{"formula": "Ba1 Bi2 O6", "sg": "Fddd", "xc": "r2SCAN", "mean atomic volume [Å³/atom]": 17}
{"formula": "rocksalt indium(III) arsenide", "xc": "PBEsol", "mean atomic volume [Å³/atom]": 22, "expt.": "InAs (F-43m): volume = 27.79 Å³/atom (diffraction)"}
{"formula": "Pd1 S6 Ti2", "sg": "P1̄", "xc": "rVV10", "mean atomic volume [Å³/atom]": 20}
{"formula": "Ga1 Sb1 Te3", "sg": "P2₁/m", "xc": "r2SCAN+D3(BJ)", "mean atomic volume [Å³/atom]": 33}
{"formula": "Ti2Nb2C3N", "sg": "R-3m", "xc": "SevenNet-0 (machine-learned potential)", "mean atomic volume [Å³/atom]": 11}
{"formula": "Ir7 Rh2", "sg": "P3̄1m", "xc": "r2SCAN+SOC", "mean atomic volume [Å³/atom]": 14}
{"formula": "Ga2 S3 Te2", "sg": "C2/m", "xc": "LDA", "mean atomic volume [Å³/atom]": 24}
{"formula": "O3 Sr1", "sg": "Aea2", "xc": "HSE06", "mean atomic volume [Å³/atom]": 14}
{"formula": "Ag5 Na7 O16 Sb4", "sg": "P2", "xc": "SevenNet-0 (machine-learned potential)", "mean atomic volume [Å³/atom]": 14}
{"formula": "Mn1 Ta5", "sg": "Cmmm", "xc": "r2SCAN", "mean atomic volume [Å³/atom]": 17}
{"formula": "Ag8 Pt1", "sg": "I4/mmm", "xc": "PET-OMat-S (machine-learned potential)", "mean atomic volume [Å³/atom]": 17}
{"formula": "Ag2ZnSnO4", "sg": "Pc", "xc": "PBEsol", "mean atomic volume [Å³/atom]": 15}
{"formula": "Si3 Sn1 Ti6 Zr1", "sg": "R3m", "xc": "r2SCAN", "mean atomic volume [Å³/atom]": 17}
{"formula": "Sr2CoPtO6", "sg": "I4/m", "xc": "r2SCAN", "remark": "doubtful: it relaxed to a cell whose proportions differ from the given one's by over 8%", "mean atomic volume [Å³/atom]": 12}
{"formula": "Ni1 Pd1 Sn8", "sg": "C222", "xc": "PET-OMat-S (machine-learned potential)", "mean atomic volume [Å³/atom]": 24}
{"formula": "Hf2 Si3 Zr4", "sg": "Amm2", "xc": "r2SCAN+SOC", "mean atomic volume [Å³/atom]": 19}
{"formula": "Cu1 O2 Rb5 Te1", "sg": "P4/mmm", "xc": "r2SCAN", "mean atomic volume [Å³/atom]": 33}
{"formula": "Nb5Mo", "sg": "Cmmm", "xc": "PET-OMAD-S (machine-learned potential)", "mean atomic volume [Å³/atom]": 17}
{"formula": "Mg1 Sc2 Si2", "sg": "P4/mbm", "xc": "PBEsol", "mean atomic volume [Å³/atom]": 18}
{"formula": "AsTe", "sg": "C2/m", "xc": "r2SCAN+D3(BJ)", "mean atomic volume [Å³/atom]": 27}
{"formula": "P2 S6 V1", "sg": "R3", "xc": "r2SCAN+rVV10", "mean atomic volume [Å³/atom]": 21}
{"formula": "Rb2 S6 Tb3 Tl1", "sg": "C2/m", "xc": "MACE-MPA-0+D3(BJ) (machine-learned potential)", "mean atomic volume [Å³/atom]": 27}
{"formula": "As2 Cs2 P1", "sg": "Fmmm", "xc": "r2SCAN", "mean atomic volume [Å³/atom]": 39}
{"formula": "BeZnGe2N4", "sg": "Ama2", "xc": "PBEsol", "mean atomic volume [Å³/atom]": 10}